First-principles data

Cu3Be8Al (space group R3m), (11-26) surface by r2SCAN meta-GGA → surface energy 2.08 J/m²
NiGeTeO6 (space group P312) by r2SCAN+U → formation energy -1.43 eV per atom
Cu3PTe4 (space group I-42m) by r2SCAN+rVV10 → bulk modulus 62 GPa
V11IrTi5CrSr6O48 (space group P1) by HSE06 hybrid DFT → theoretical band gap 1.71 eV
CuAg3S3 (space group P21/m), (011) face by r2SCAN meta-GGA → surface energy 0.22 J/m²
ordered AgMg0.5Cd0.5I3 (space group R3), (0001) face by r2SCAN meta-GGA → surface energy 0.03 J/m²
In2Hf5B8 (space group P-6m2), (0001) face by r2SCAN meta-GGA → surface energy 0.42 J/m²
Sn3Ni5Li (space group P6322), (10-10) face by RPBE (remark: on (10−10), C next to Ni, O to Li, Ni and Sn) → barrier to splitting gaseous CO2 in RPBE 0.54 eV, barrier to splitting adsorbed CO2 in RPBE 0.73 eV, transition-state energy for splitting CO2 in RPBE 0.54 eV, energy of CO2's fragments side by side in RPBE 0.26 eV
In3SbTe4 (space group R-3m) by r2SCAN+rVV10 → formation energy -0.29 eV per atom
Tc3Zr4BaAs (space group P4/nmm) by r2SCAN meta-GGA → net magnetic moment 0.00 μB per atom
Hg10GeTcTe4S8 (space group P1) by r2SCAN+rVV10 → formation energy -0.09 eV per atom
magnesium thiogallate (MgGa2S4) (space group Pnma) by r2SCAN+rVV10 → formation energy -1.05 eV per atom
lanthanum trialuminide (LaAl3) (space group P63/mmc), N in an interstitial position by r2SCAN meta-GGA → binding energy of one added N atom 1.61 eV, volume that one added N atom takes up 3.2 Å³, change of the cell's net moment with one N atom added 0.00 μB
NiFeP6 (space group Pna21), He in an interstitial position by r2SCAN meta-GGA → binding energy of one added He atom -1.76 eV, volume that one added He atom takes up 5.2 Å³, change of the cell's net moment with one He atom added 0.00 μB
BaBON (space group R-3c), (01-12) face by DD-RSH-CAM, as a correction to r2SCAN (remark: about 1.4 eV more on a face of like energy; the crystal distorts in a learned potential) → electron affinity by DD-RSH-CAM -1.32 eV, ionisation energy by DD-RSH-CAM at the most stable face 3.87 eV
GdNaO2 (space group I41/amd) by HSE06 hybrid DFT → theoretical least direct gap 5.45 eV
BaPt (space group P63/mmc), (11-24) surface by r2SCAN+rVV10 → work function 2.54 eV
In3AsSe6 (space group P-1), (010) face by HSE06, as a correction to r2SCAN+rVV10 → ionisation energy by HSE06 5.44 eV, electron affinity by HSE06 at the most stable face 4.45 eV
Hf4U3P8 (space group R-3m) by r2SCAN meta-GGA → formation energy -1.31 eV per atom
CaPbS2 (space group P4/mmm), (100) surface by r2SCAN+rVV10 → surface energy 0.65 J/m²
Ba3NaSiS3 (space group I-43m) by HSE06 hybrid DFT → theoretical least direct gap 1.92 eV, theoretical band gap with spin-orbit coupling 1.73 eV
LaLuSe3 (space group Pnma), (011) surface by r2SCAN+rVV10 → ionization potential 5.56 eV
CaZnC2O6 (space group P-4n2) by an estimate of Ce³⁺'s light (PBEsol ΔSCF and a learned potential's force constants, scaled to measurement) → estimated energy of Ce³⁺'s 5d-4f emission 3.08 eV
Zr3TeO8 (space group P-1), neutral O vacancy, O-rich by r2SCAN meta-GGA → formation energy 3.76 eV